{"compound": "MAX-phase Ti₂AlN", "method": "r²SCAN", "density of states within about 0.2 eV of the Fermi level [states/eV per atom]": 0.452}
{"compound": "zinc-blende BeSe", "space_group": "F-43m", "system": "+3.38% shear strain between [001] and [110]", "method": "r2SCAN-L", "energy relative to the unstrained cell [meV/atom]": 4.160, "shear stress [GPa]": 2.295}
{"compound": "BaNb2O6", "space_group": "C2/m", "method": "r²SCAN", "volume [Å³ per atom]": 15.7, "measured": "BaNb2O6 (P21/c): volume = 13.86 Å³/atom (diffraction)"}
{"compound": "manganese distannide (MnSn₂)", "space_group": "P4/mmm", "method": "LDA", "remark": "not the ground state", "lowest optical phonon at the zone centre (negative if imaginary) [cm⁻¹]": 57.92}
{"compound": "CuInSnTe₄", "space_group": "I-4", "method": "r²SCAN", "lowest optical phonon at the zone centre (negative if imaginary) [cm⁻¹]": 50.64}
{"compound": "MgZrN₂", "space_group": "I4₁/amd", "method": "PET-MAD-S 1.6 (machine-learned potential)", "volume [Å³ per atom]": 11.4}
{"compound": "WRhO₄", "space_group": "Cmmm", "method": "optB88-vdW", "density of states within about 0.4 eV of the Fermi level [states/eV per atom]": 0.257}
{"compound": "Ca₂ScS₃", "space_group": "P-3m1", "method": "PET-OMat-S (machine-learned potential)", "remark": "without LO-TO splitting", "highest zone-center phonon [cm⁻¹]": 307}
{"compound": "GeSi3", "space_group": "R3m", "method": "r²SCAN", "volume [Å³ per atom]": 20.7}
{"compound": "Mg₂LaAs₂", "space_group": "P-3m1", "method": "GGA-PBEsol", "lattice constant a [Å]": 4.357, "lattice constant c [Å]": 7.165, "density [g/cm³]": 4.755, "mean distance to the nearest neighbour [Å]": 2.730}
{"compound": "ordered Zn₀.₂₅Hg₀.₇₅S", "space_group": "Amm2", "method": "Stillinger-Weber (force field)", "volume [Å³ per atom]": 23.7}
{"compound": "Sn₂Ge₃C", "space_group": "P3m1", "system": "+2.4% equibiaxial strain in (10-10), other strain components zero", "method": "LDA", "calculated band gap [eV]": 0.00}
{"compound": "NbCu₃", "space_group": "P4/nmm", "system": "at the lattice parameters of NbAu₃", "method": "r²SCAN", "density of states within about 0.2 eV of the Fermi level [states/eV per atom]": 0.686}
{"compound": "K4BrCl3", "space_group": "Imm2", "method": "PET-OMAD-S+D3(BJ) (machine-learned potential)", "formation energy [eV per atom]": -1.99}
{"compound": "TaIr4Al5", "space_group": "P4/mmm", "method": "r²SCAN", "density of states within about 0.2 eV of the Fermi level [states/eV per atom]": 0.206}
{"compound": "ZnAl₂SiN₄", "space_group": "I-42m", "method": "r2SCAN-L", "volume [Å³ per atom]": 10.3}
{"compound": "half-Heusler TiCoAs", "space_group": "F-43m", "method": "LDA", "remark": "doubtful", "hole mass (harmonic mean over directions) [m_e]": 1.315}
{"compound": "IrPt2Pd", "space_group": "P4/mmm", "method": "HSE06", "volume [Å³ per atom]": 14.8}
{"compound": "ordered Ga₀.₆₂₅Sc₀.₃₇₅N", "space_group": "P3m1", "method": "HSE06", "calculated smallest direct gap [eV]": 3.397}
{"compound": "Zr₂CuAs₄", "space_group": "P-4m2", "method": "PET-OMat-S (machine-learned potential)", "remark": "without LO-TO splitting", "highest zone-center phonon [cm⁻¹]": 225}
{"compound": "TiPtIn", "space_group": "P6₃/mmc", "method": "PET-OMat-S (machine-learned potential)", "elastic constant C44 [GPa]": 23.40, "Poisson's ratio (Hill average)": 0.374}
{"compound": "Y₂VAsO₈", "space_group": "I-4m2", "method": "GGA-PBEsol", "shear modulus (Hill average) [GPa]": 53.75, "Young's modulus (Hill average) [GPa]": 142.6, "highest zone-centre vibration of the computed cell [cm⁻¹]": 895.2, "energy of mixing from YVO4 and YAsO4 in the I41/amd structure [meV/atom]": -0.288, "Poisson's ratio (Hill average)": 0.327, "longitudinal speed of sound in a polycrystal [km/s]": 6.775}
{"compound": "MgZn3Se4", "space_group": "P-43m", "method": "PET-OMat-S (machine-learned potential)", "bulk modulus [GPa]": 53}
{"compound": "Sr₂RhGa", "space_group": "R3m", "method": "HSE06", "calculated band gap [eV]": 0.00}
{"compound": "KAg₂PS₄", "space_group": "I-42m", "method": "PET-OMat-S+D3(BJ) (machine-learned potential)", "remark": "without LO-TO splitting", "highest zone-center phonon [cm⁻¹]": 520}
{"compound": "SrCdCu₄O₆", "space_group": "Pmm2", "method": "r²SCAN", "bulk modulus [GPa]": 87}
{"compound": "CsLiSe", "space_group": "P4/nmm", "method": "GGA-PBEsol", "density [g/cm³]": 4.303, "mean distance to the nearest neighbour [Å]": 2.962, "lattice constant a [Å]": 4.641, "lattice constant c [Å]": 7.841, "mean distance from the Cs site to its 9 nearest neighbours [Å]": 3.578}
{"compound": "CdZn₅SSe₅", "space_group": "Cm", "method": "Stillinger-Weber (force field)", "volume [Å³ per atom]": 23.1}
{"compound": "CuGaAl", "space_group": "P4/nmm", "method": "r²SCAN", "volume [Å³ per atom]": 15.7}
{"compound": "D019 Fe3Sn", "space_group": "P63/mmc", "method": "HSE12s", "remark": "doubtful: the cells may be in different spin or electronic states, so their differences needn't come from the stated change", "magnetic moment [μB per atom]": 2.32, "measured": "net moment = 1.7 μB/atom (at 2 K, by SQUID magnetometry, on a single crystal)"}
{"compound": "Hf₂GeN", "space_group": "P6₃/mmc", "system": "biaxially strained by -2.4% in the (0001) plane", "method": "r²SCAN", "volume [Å³ per atom]": 14.8}
{"compound": "ZnWN2", "space_group": "P63/mmc", "system": "-1.5% biaxial strain in the (10-10) plane", "method": "r²SCAN", "lattice constant c [Å]": 10.63, "density [g/cm³]": 11.88, "mean distance to the nearest neighbour [Å]": 2.119, "shortest distance from N to its first shell of neighbours [Å]": 2.109, "longest distance from N to its first shell of neighbours [Å]": 2.182, "strain normal to the (10-10) plane [%]": 0.920}